* Cs3CdBr5 (space group I4/mcm): r2SCAN+rVV10 average volume per atom 39 Å³/atom; vs experiment: volume 40.29 Å³/atom (diffraction)
* AuNb2Ti (space group P4/mmm, tetragonal): DFT-r2SCAN average volume per atom 17 Å³/atom
* CoGdGe (space group Pnma, orthorhombic): DFT-r2SCAN average volume per atom 18 Å³/atom
* AlFeY (space group Amm2, orthorhombic): DFT-r2SCAN average volume per atom 19 Å³/atom
* AuCsPo (space group Pmma, orthorhombic): r2SCAN+rVV10 average volume per atom 40 Å³/atom
* Cu5ScZn7 (space group Imm2, orthorhombic): DFT-r2SCAN average volume per atom 14 Å³/atom
* CaYCu4 (space group Immm): DFT-r2SCAN average volume per atom 19 Å³/atom
* O6U2Y (space group Imm2, orthorhombic): r2SCAN+U average volume per atom 13 Å³/atom
* F19O5V6 (space group P1, triclinic): r2SCAN+U+rVV10 average volume per atom 12 Å³/atom
* AgAuLa2Mg4 (space group Amm2, orthorhombic): DFT-r2SCAN average volume per atom 25 Å³/atom
* C16H20O3S (space group Cc, monoclinic): r2SCAN+rVV10 average volume per atom 9 Å³/atom
* CaAu2GeSe2S2 (space group C2): r2SCAN+rVV10 average volume per atom 25 Å³/atom